First-principles data

GeSi3C in R-3m, No. 166, (11-20) face, 7.2 Å film by HSE06 (remark: doubtful: it includes the strain energy of another functional's geometry) → γ_surf 1.20 J m⁻²
Ru4SeCl9Br2 in Pmm2, No. 25, far pair by mBEEF → average DOS within approximately ±0.4 eV of the Fermi level 0.607 states/eV per atom
KH2MnPO5 in Pmn21 by r2SCAN (remark: not the ground state) → volume per atom 11.4 Å³/atom
Ti3Mo2C5 in C2/m by PBEsol → average DOS within approximately ±0.4 eV of the Fermi level 0.373 states/eV per atom, shear modulus (VRH average) 215.4 GPa, Hill-averaged Young's modulus 524.8 GPa, ω_max(Γ) of the simulation cell 652.0 cm-1, Voigt-Reuss-Hill Poisson ratio ν_VRH 0.218, polycrystalline longitudinal elastic wave velocity vl 9.499 km s⁻¹
tin bromide (SnBr2) in P63/m, No. 176, neutral bromine interstitial, 36-atom cell by DD-RSH-CAM → theoretical maximum gap around the Fermi energy 2.450 eV, cell spin magnetic moment 1 μ_B, largest on-site spin moment 0.252 μ_B; vs lab value: undoped SnBr2 (Pnma): band gap = 3.5 eV (single crystal, 300 K, optical absorption)
K3H2F in Immm, No. 71, (1 0 0) face, 9.7 Å film by PBEsol+D3(BJ) (remark: doubtful: it includes the strain energy of another functional's geometry) → γ_surf 0.50 J m⁻²
AuCu2Zn in I-4m2, (100) surface, 9.4 Å film by MACE-MPA-0 (machine-learned potential) → γ_surf 1.14 J m⁻²
copper tin telluride (Cu2SnTe3) in Cm, No. 8, magnesium incorporated on the tin sublattice, 1 in 5 by PBEsol → average DOS within approximately ±0.4 eV of the Fermi level 0.297 states/eV per atom
LiReO3 in R3c, (11-20) surface, 10.1 Å film by PET-OMat-S (machine-learned potential) → γ_surf 1.13 J m⁻²
NbPdCu4 in F-43m by r2SCAN → average DOS within approximately ±0.4 eV of the Fermi level 0.512 states/eV per atom
Nb-Pt compound Nb2Pt3 in Immm, No. 71, (0 0 1) face, 7.1 Å film by r2SCAN → average DOS within approximately ±0.2 eV of the Fermi level 1.438 states/eV per atom
Ca-Au-Ga-Al compound CaAu2GaAl in P4/nmm, No. 129 by AM05 → average DOS within approximately ±0.4 eV of the Fermi level 0.410 states/eV per atom
La-Cu-Sn compound La3Cu2Sn2 in Immm, No. 71, (1 0 0) face, 10.9 Å film by PBEsol → work function 3.42 eV
hafnium nitride (Hf2N) in Pnnm, No. 58, (0 0 1) face, 6.4 Å film by BEEF-vdW → theoretical band gap Eg 0.00 eV
Pd-Au-Zn compound Pd8AuZn2 in C2/m, No. 12, (0 0 1) face, 5.9 Å film by HSE12 → work function 4.69 eV
PdNi7Ge2Si6 in Pm, No. 6, neutral nickel monovacancy (next to 2 Ni, 2 Pd and 6 Si), 32-atom cell by r2SCAN+rVV10 → average DOS within approximately ±0.4 eV of the Fermi level 0.289 states/eV per atom